DFT (r2SCAN) run on BaSi2 (P4_332, cubic), biaxial ε∥ = +2%, (111) plane (remark: without LO-TO splitting) finished: highest Γ-point phonon frequency = 341 cm⁻¹; vs observed: BaSi2 (orthorhombic, Pnma): highest zone-centre phonon 486 cm⁻¹ (film, Raman microscopy)
SG4 run on Ag2PS3 (Imm2, orthorhombic) (remark: without LO-TO splitting) finished: highest Γ-point phonon frequency = 485 cm⁻¹